First-principles data

With WC, we obtain for tetragonal FeIr4In3 in No. 123 (on the lattice of FeIr4Al3) a D(E) averaged from about 0.2 eV below to about 0.2 eV above E_F of 0.756 states/eV per atom, a spin polarization near E_F of -70.40 % and a largest single-site spin moment (m_max) of 2.940 μB.

Calculations on orthorhombic Co5Ni3Ag2 in No. 38 with r2SCAN yield a D(E) averaged from about 0.2 eV below to about 0.2 eV above E_F of 0.936 states/eV per atom, a spin polarization near E_F of -71.67 % and a largest single-site spin moment (m_max) of 1.963 μB.

With PBEsol, we obtain for tetragonal Ca5Cd4Al in No. 123 (remark: doubtful) a D(E) averaged from about 0.2 eV below to about 0.2 eV above E_F of 0.609 states/eV per atom.

Calculations on trigonal BaMgCu2P2 in No. 164 (-3% biaxial strain in the (10-10) plane) with LDA yield a D(E) averaged from about 0.2 eV below to about 0.2 eV above E_F of 0.103 states/eV per atom.

Calculations on orthorhombic TaNbPt in No. 69 (on the lattice of TaNbNi) with rev-vdW-DF2 yield a D(E) averaged from about 0.2 eV below to about 0.2 eV above E_F of 0.819 states/eV per atom.

Calculations on orthorhombic Ca2CuO3 in No. 71 (at 15 GPa) with HSE06 yield a D(E) averaged from about 0.2 eV below to about 0.2 eV above E_F of 0.082 states/eV per atom.

Calculations on cubic FeAu in No. 221 with WC (remark: not the ground state) yield a D(E) averaged from about 0.2 eV below to about 0.2 eV above E_F of 1.605 states/eV per atom, a spin polarization near E_F of -83.40 % and a largest single-site spin moment (m_max) of 2.801 μB. When FeAu (P4/mmm) is measured, the ordered moment is 2.5 μB (film, for Fe).

With BEEF-vdW, we obtain for rhombohedral In2CoNiBi2 in No. 160 a D(E) averaged from about 0.2 eV below to about 0.2 eV above E_F of 0.581 states/eV per atom.

With LDA, we obtain for TiWPtCu in Pm a D(E) averaged from about 0.2 eV below to about 0.2 eV above E_F of 0.681 states/eV per atom.

With BEEF-vdW, we obtain for orthorhombic Ba3Cu2O5 in No. 71 a D(E) averaged from about 0.2 eV below to about 0.2 eV above E_F of 0.227 states/eV per atom.

With PBEsol, we obtain for MnTa3B4 in Pmm2 a D(E) averaged from about 0.2 eV below to about 0.2 eV above E_F of 0.362 states/eV per atom, a spin polarization near E_F of 18.85 % and a largest single-site spin moment (m_max) of 1.943 μB.

With PBEsol, we obtain for cubic Ru2FeAl in No. 225 (-1.6% biaxial strain in the (110) plane) (remark: not the ground state) a D(E) averaged from about 0.2 eV below to about 0.2 eV above E_F of 0.710 states/eV per atom, an average electron speed at the Fermi level of 3.187 10⁵ m/s, a spin polarization near E_F of 54.49 %, a largest single-site spin moment (m_max) of 2.558 μB, a spin-orbit-induced magnetic anisotropy energy (positive for an easy axis) of -0.008 meV atom⁻¹ and a MCA energy density (+ easy axis, − easy plane) of -0.104 MJ/m³.

With vdW-DF3-opt2, we obtain for B2 CoGa a D(E) averaged from about 0.2 eV below to about 0.2 eV above E_F of 0.724 states/eV per atom and an average electron speed at the Fermi level of 2.597 10⁵ m/s.

Calculations on orthorhombic VFeIrNi in No. 47 (-1% biaxial strain in the (001) plane) with optB86b-vdW (remark: doubtful) yield a D(E) averaged from about 0.2 eV below to about 0.2 eV above E_F of 0.696 states/eV per atom, an average electron speed at the Fermi level of 3.135 10⁵ m/s, a spin polarization near E_F of -25.23 % and a largest single-site spin moment (m_max) of 1.843 μB.

With HSE06, we obtain for tetragonal CoZr4N5 in No. 87 (remark: not the ground state) a D(E) averaged from about 0.2 eV below to about 0.2 eV above E_F of 0.157 states/eV per atom, a spin polarization near E_F of 11.83 % and a largest single-site spin moment (m_max) of 2.151 μB.

Calculations on ThSi2-type YSi2 in No. 141 (-0.5% biaxial strain in the (110) plane) with r²SCAN+rVV10 yield a D(E) averaged from about 0.2 eV below to about 0.2 eV above E_F of 0.407 states/eV per atom.